Simulation summary

According to r2SCAN+D4, beta-GaS has a computed E_gap of 1.9 eV. When it is measured, the band gap is 2.62 eV (beta, hexagonal layered, single crystal, 10 K, optical transmission).
According to B3LYP, orthorhombic samarium bismuth tungsten oxide SmBiW2O9 (No. 62) (remark: 4f levels left out) has a computed E_gap of 4.7 eV.
At the CAM-B3LYP level, sillenite Bi12TiO20 (geometry: r2SCAN) shows a computed E_gap of 6.3 eV. As measured, it has a band gap of 3.1 eV (sillenite, single crystal).
At the BLYP level, Gd-211 (BaGd2CuO5) shows a computed E_gap of 0.8 eV.
According to SCAN, orthorhombic CsB3O5 (No. 19) has a computed E_gap of 6.1 eV. As measured, CsB3O5 (P212121) has an optical gap of 7.42 eV (absorption edge).
At the QSGW level, foordite SnNb2O6 (geometry: r2SCAN) shows a computed E_gap of 3.5 eV. When it is measured, the optical gap is 2.3 eV (powder, diffuse reflectance).
According to DD-RSH-CAM with spin-orbit coupling, bowieite (Rh2S3) (geometry: r2SCAN) has a computed E_gap of 1.0 eV. Experiment gives it a band gap of 0.8 eV (300 K, thermal activation).
At the HSEsol level, orthorhombic barium gadolinium indium telluride Ba2GdInTe5 (No. 36) shows a computed E_gap of 1.3 eV.
At the mBJ level, monoclinic silver vanadium oxide Ag3VO4 (No. 15) (geometry: r2SCAN) shows a computed E_gap of 1.9 eV.
At the r2SCANh level, orthorhombic cesium mercury tin selenide Cs2HgSn3Se8 (No. 19) (geometry from r2SCAN plus rVV10 nonlocal correlation) shows a computed E_gap of 1.9 eV. Experimentally, Cs2HgSn3Se8 (P212121) has a band gap of 1.96 eV (orthorhombic).
At the r2SCAN0 level, monoclinic barium zinc vanadium oxide Ba2ZnV2O8 (No. 14) shows a computed E_gap of 6.4 eV.
At the DD-r2SCANH level, monoclinic Ca5(BO3)3F (No. 8) (geometry: r2SCAN) shows a computed E_gap of 8.1 eV.
At the PBE0 level, red bronze KMo3O9 (No. 12) (using the r2SCAN+U-optimized structure) shows a computed E_gap of 1.6 eV.
According to G0W0@r2SCAN, tetragonal TlSe (No. 140) (geometry from r2SCAN plus rVV10 nonlocal correlation) has a computed E_gap of 0.7 eV. Experiment gives TlSe (I4/mcm) a band gap of 0.74 eV (298 K).
At the PBE0 level, chalcopyrite AgInS2 (No. 122) shows a computed E_gap of 2.2 eV. As measured, AgInS2 (I-42d) has a band gap of 1.9 eV (chalcopyrite).
At the PBE0 level, orthorhombic BaSi2O5 (No. 62) shows a computed E_gap of 7.3 eV.
According to PBE+D3, Na2Be4(B2O5)(BO3)2 (P1) has a computed E_gap of 5.1 eV.
At the hybrid DFT (HSE06) level, ScF3 (Pm-3m) shows a computed E_gap of 8.8 eV.
At the HLE17 level, CdI2-type TiTe2 (geometry from r2SCAN plus rVV10 nonlocal correlation) shows a computed E_gap of 0.0 eV. Experiment gives it a band gap of 0 eV (metallic, no gap).
At the hybrid DFT (HSE06) level, rhombohedral zinc indium sulfide Zn2In2S5 (No. 160) shows a computed E_gap of 0.8 eV. Experimentally, it has a band gap of 2.7 eV (IIIa, 300 K, direct, E perpendicular to c, absorption).
At the r2SCAN0 level, hexagonal Hg3AsS4Cl (No. 186) (geometry: r2SCAN) shows a computed E_gap of 3.2 eV. When it is measured, the optical gap is 2.41 eV (taken as an indirect gap, at room temperature, from a Tauc plot of absorption, on a single crystal).
According to HLE17, triclinic thallium tantalum sulfide Tl4Ta2S11 (No. 2) (geometry from r2SCAN plus rVV10 nonlocal correlation) has a computed E_gap of 1.6 eV.
According to HSE06+D3, marcasite-type RuSb2 has a computed E_gap of 0.5 eV. Experiment gives RuSb2 (Pnnm) a band gap of 0.29 eV (marcasite, single crystal, electrical resistivity).
According to HSE06, corrected for spin-orbit coupling, alpha-Mg3Bi2 (P-3m1) has a computed E_gap of 0.0 eV. Measurements on Mg3Bi2 (amorphous) find an optical gap of 0.42 eV (film, annealed at 200 K, 40.4 at.% Bi, optical absorption).